DFT results

Q: What does PBEsol give for Mg3HgO4 [P2/m] (remark: doubtful: it includes the strain energy of another functional's geometry)?
A: The energy of formation is -2.05 eV/atom.

Q: What does SCAN give for tetragonal Ge2STe [P4/mmm] (remark: doubtful: it includes the strain energy of another functional's geometry)?
A: The energy of formation is -0.02 eV/atom.

Q: What does PBEsol give for W2MoN3 [Immm] (remark: doubtful: it includes the strain energy of another functional's geometry)?
A: The energy of formation is -0.26 eV/atom.

Q: What does PBE+U give for orthorhombic ZrFeLiO4 [Imma]?
A: The energy of formation is -2.73 eV/atom.

Q: What does PBE+D2 give for Al3PAs2 [P3m1]?
A: The energy of formation is -0.51 eV/atom.

Task: estimate the SevenNet-l3i5 (machine-learned potential) result for trigonal Cr5P4I4 [P3m1].
Answer: energy of formation -0.13 eV/atom

Q: What does PBEsol give for orthorhombic NbV2CN2 [Immm]?
A: The energy of formation is -0.97 eV/atom.

Q: What does optB88-vdW give for monoclinic Ti2Zr2Si3Ge [Pm] (remark: doubtful: it includes the strain energy of another functional's geometry)?
A: The energy of formation is -0.69 eV/atom.

Task: estimate the PBE result for CsNbO3 [Amm2].
Answer: energy of formation -2.44 eV/atom

Task: estimate the PBE result for monoclinic ScAuBr4 [C2/m] (remark: doubtful: it includes the strain energy of another functional's geometry).
Answer: energy of formation -1.18 eV/atom

Task: estimate the PBE result for monoclinic Zr2LaNaO6 [Cm].
Answer: energy of formation -3.14 eV/atom

Q: What does optB88-vdW give for calcite-type ScBO3 (remark: doubtful: it includes the strain energy of another functional's geometry)?
A: The energy of formation is -3.33 eV/atom.

Q: What does PBE give for rhombohedral TiHf4CN4 [R3m] (remark: doubtful: it includes the strain energy of another functional's geometry)?
A: The energy of formation is -1.73 eV/atom.

Q: What does PBE give for Mo2F5 [C2/c] (remark: not the ground state)?
A: The energy of formation is -1.90 eV/atom.

Task: estimate the LDA result for rhombohedral TiZrZn2O6 [R3] (remark: doubtful: it includes the strain energy of another functional's geometry).
Answer: energy of formation -2.74 eV/atom

When ZrSi (Pnma) is measured, the formation enthalpy is -37 kcal/mol (FeB type, 298 K).
Task: estimate the PET-MAD-S 1.6 (machine-learned potential) result for α-ZrSi [Pnma].
Answer: energy of formation -1.00 eV/atom

Q: What does r²SCAN give for monoclinic Pb2SeTe [Pm]?
A: The energy of formation is -0.58 eV/atom.

Q: What does TPSS give for rhombohedral TiHf [R-3m] (remark: doubtful: it includes the strain energy of another functional's geometry)?
A: The energy of formation is 0.12 eV/atom.

Task: estimate the PET-OMAD-S (machine-learned potential) result for rhombohedral Ti4HfN5 [R-3m].
Answer: energy of formation -1.94 eV/atom

Task: estimate the r²SCAN result for Ti4V2CN [P-3m1].
Answer: energy of formation -0.65 eV/atom

In experiments on FeSi (P213), the formation enthalpy is -80.3 kJ/mol (298 K).
Task: estimate the PET-OMat-S (machine-learned potential) result for FeSi [Fm-3m] (remark: not the ground state).
Answer: energy of formation 0.26 eV/atom

Experimentally, TaLiO3 (rhombohedral, R3c) has a formation enthalpy of -1416 kJ/mol (powder, 298 K, oxide melt solution calorimetry with thermochemical cycle).
Task: estimate the PBEsol result for orthorhombic TaLiO3 [Cmcm].
Answer: energy of formation -2.60 eV/atom

Task: estimate the PET-MAD-S 1.6 (machine-learned potential) result for hexagonal TiHfN2 [P-6m2].
Answer: energy of formation -1.89 eV/atom

Q: What does LDA give for rhombohedral TiZrN2 [R-3m]?
A: The energy of formation is -2.36 eV/atom.

Q: What does MACE-MPA-0+D3(BJ) (machine-learned potential) give for rhombohedral SnBaCe2O6 [R3]?
A: The energy of formation is -2.99 eV/atom.

When Ge3N4 (phase not stated) is measured, the formation enthalpy is -61.9 kJ/mol (298 K).
Q: What does PBEsol give for Ge3N4 [I-43d]?
A: The energy of formation is -0.11 eV/atom.

Task: estimate the optB88-vdW result for Fe2PtNi [P2/m].
Answer: energy of formation -0.06 eV/atom

Task: estimate the PBE+D3(BJ) result for triclinic SeS [P1] (P1 ordering, 33% unlike pairs).
Answer: energy of formation -0.02 eV/atom

Task: estimate the PBE result for monoclinic Ta2F [C2/m] (remark: doubtful: it includes the strain energy of another functional's geometry).
Answer: energy of formation -0.79 eV/atom

Task: estimate the PBE+U result for Cs2MnSe2O6 [R-3m].
Answer: energy of formation -1.75 eV/atom

Task: estimate the PBEsol result for B2 SnSb.
Answer: energy of formation 0.06 eV/atom

Q: What does r²SCAN give for half-Heusler NiScSb [F-43m]?
A: The energy of formation is -0.99 eV/atom.